indium(III) arsenide (I-4m2, tetragonal)
functional: PBE
net spin moment: 0.00 μ_B/atom

niobium diselenide (P-6m2, hexagonal)
functional: vdW-DF-cx
cell volume per atom: 21.3 Å^3/atom
measured: NbSe2 (R3m): volume = 21.62 Å³/atom (diffraction)

YRb2CsF6 (R3, rhombohedral)
functional: r2SCAN
net spin moment: 0.00 μ_B/atom

GaScBi2O6 (Pm, monoclinic)
functional: r²SCAN+rVV10
cell volume per atom: 13.7 Å^3/atom

YPtAl (Pnma)
functional: r2SCAN
calculated band gap: 0.00 eV

KCs3O (P63/mmc, hexagonal)
functional: r2SCAN
net spin moment: 0.00 μ_B/atom

AlTa2Li2N2 (P63/mmc, hexagonal)
functional: r2SCAN
enthalpy of formation: -0.81 eV per atom

YBeScO4 (Pnma)
functional: diffusion Monte Carlo on cohesion (with LDA's fixed nodes, against r²SCAN)
ΔE_coh (DMC − DFT): 0.02 eV per atom

Mn2CuF6 (P21/c, monoclinic)
functional: r²SCAN+U
remark: the magnetic order is undecided
highest magnetic moment on any atom: 4.23 μ_B
net magnetization: 1.02 T
energy advantage of parallel spin alignment over the best alternative arrangement: -38.1 meV per magnetic atom

Fe2Ag7O2Cl9 (Immm, orthorhombic)
functional: r²SCAN+U+rVV10
net spin moment: 0.00 μ_B/atom

ZnRh2W (Fm-3m, cubic)
functional: r2SCAN
net spin moment: 0.25 μ_B/atom

TlCsO2 (I-42d, tetragonal)
functional: HSE06+D3
enthalpy of formation: -1.00 eV per atom